Calculated properties

Formula, Symmetry, Case, Method, Remark, Result, lab value
MoWSe₂Te₂, P6̄m2, "-2.25% biaxial strain in the (0001) plane, other dimensions held", PBE+D3(BJ), without LO-TO splitting, top zone-centre optical mode 344 cm^-1, -
H₁₂CuPbN₂O₆, P1̄, -, r2SCAN+D3(BJ), -, crystallographic density Dx 3.950 g/cm^3; mean nearest-neighbor separation 1.098 Å; unit-cell edge length a 4.797 Å; lattice constant b 5.685 Å; c-axis lattice parameter 6.701 Å; average of the 6 shortest interatomic distances from the Pb site 2.181 Å, -
GaTi₆BSb, P6̄, +1% uniaxial strain along [0001], PBE, -, average volume per atom 16.1 A^3/atom, -
ferroelectric LiNbO3, R3c, -, LDA, -, average volume per atom 10.2 A^3/atom, volume = 10.55 Å³/atom (diffraction)
Ba2SnTiO6, Amm2, -, PBEsol, -, unit-cell edge length a 8.036 Å; lattice constant b 5.768 Å; c-axis lattice parameter 5.792 Å; crystallographic density Dx 6.645 g/cm^3; mean nearest-neighbor separation 2.118 Å, -
MgPb₂SeTe₂, P3̄m1, -, PBE, without LO-TO splitting, top zone-centre optical mode 198 cm^-1, -
W₄S₇Te, P3m1, -, PBE+D3(BJ), -, directionally averaged hole effective mass (harmonic mean) 0.944 m₀, -
Al₁₀FeLiO₁₇, R3m, -, PBE+U, -, magnetic moment 0.17 μB/atom, -